Computed values

We ran DFT-PBEsol on silver tetracyanoborate (P-43m) and found that its V/N is 18.4 Å³/atom.
When Ta2WMo6 (C2/m) is calculated with EAM (force field), the V/N is 16.1 Å³/atom.
When anti-CdI2-type dititanium oxide (P-3m1) (-1% uniaxial strain along [1-100]) is calculated with GFN1-xTB (tight binding), the V/N is 12.5 Å³/atom.
When Li2CuIn (F-43m) is calculated with DFT (LDA), the V/N is 14.5 Å³/atom.
We ran MACE-MPA-0 (machine-learned potential) on SrMn2N3 (Cmcm) (-1.5% biaxial strain in the (010) plane) and found that its V/N is 13.4 Å³/atom.
When dicobalt boride (I4/mcm) (-0.5% uniaxial strain along [110]) is calculated with PET-OMat-S (machine-learned potential), the V/N is 8.6 Å³/atom. Experimentally, unstrained Co2B (I4/mcm) has a volume of 8.85 Å³/atom (diffraction).
When Pb2TiSnO6 (Pmm2) is calculated with LDA+U, the V/N is 12.8 Å³/atom.
We ran DFT (r2SCAN) on Ga5NAs3Sb (R3m) and found that its V/N is 21.6 Å³/atom.
When CoAu5Ga2Bi2 (P3m1) is calculated with DFT-PBEsol, the V/N is 20.4 Å³/atom.
We ran DFT-PBEsol on spinel cadmium gallate (at 4 GPa) and found that its V/N is 11.2 Å³/atom.
When TiCd3 (Pmmn) is calculated with DFT (r2SCAN), the V/N is 20.0 Å³/atom.
When MnCr5 (Cmmm) is calculated with DFT-PBEsol, the V/N is 11.0 Å³/atom.